DFT results

Task: estimate the DFT-r2SCAN result for CuCaSr in Cmcm, No. 63.
Answer: total magnetic moment per atom 0.00 μ_B/atom

Task: estimate the DFT-PBE result for NiSc3Si3 in C2/m, No. 12.
Answer: total magnetic moment per atom 0.00 μ_B/atom

Q: What does DFT-r2SCAN give for NiK2P2 in Cmcm, No. 63?
A: The volume is 23.0 Å^3/atom.
Experimentally, it has a volume of 24.76 Å³/atom (diffraction).

Q: What does r2SCAN+rVV10 give for GdKSiTe4 in P2_1, No. 4 (remark: the magnetic order is undecided)?
A: The total magnetic moment per atom is 1.00 μ_B/atom.

Task: estimate the r2SCAN+rVV10 result for CuNi4O5 in I4/m.
Answer: formation energy from the elements -1.09 eV atom⁻¹

Task: estimate the DFT-r2SCAN result for millerite (nickel(II) sulfide) in R3m, No. 160.
Answer: mass per unit volume 5.43 g cm⁻³, formation energy with respect to competing phases 32 meV per atom, cohesive energy 4.26 eV atom⁻¹ and density of states at the Fermi energy 0.38 per eV per atom
Experimentally, it has a density of 5.5 g/cm³ (millerite, given as specific gravity) and a cohesive energy of 4.12 eV per atom (millerite).

Q: What does DFT-r2SCAN give for Eu2C6HS in P3m1, No. 156?
A: The formation energy from the elements is -0.61 eV atom⁻¹.

Q: What does a learned potential, on a structure that the potential relaxed and DFT didn't give for CuCoLi4Si3 in P3m1, No. 156?
A: The MLIP-relaxed volume (no DFT relaxation) is 11.79 Å^3/atom, the ΔEf with both energy and relaxation from an ML potential instead of DFT is -0.261 eV atom⁻¹ and the MLIP energy above competing phases (MLIP-relaxed structure, no DFT relaxation) is 62 meV per atom.

Task: estimate the r2SCAN+U result for MnOHF in Pmn2_1, No. 31.
Answer: mass per unit volume 3.71 g cm⁻³ and formation energy with respect to competing phases -17 meV per atom

Q: What does r2SCAN+rVV10 give for BaNa4KSb3 in P4/mmm, No. 123?
A: The theoretical energy gap is 0.44 eV.

Task: estimate the DFT-r2SCAN result for BaCeO3 in Imma.
Answer: theoretical direct gap Eg^dir 2.50 eV
In experiments on BaCeO3 (Pnma), the band gap is 4.1 eV (optical absorption).

Task: estimate the DFT-r2SCAN result for Mn2BaP2 in P-3m1, No. 164.
Answer: total magnetic moment per atom 0.00 μ_B/atom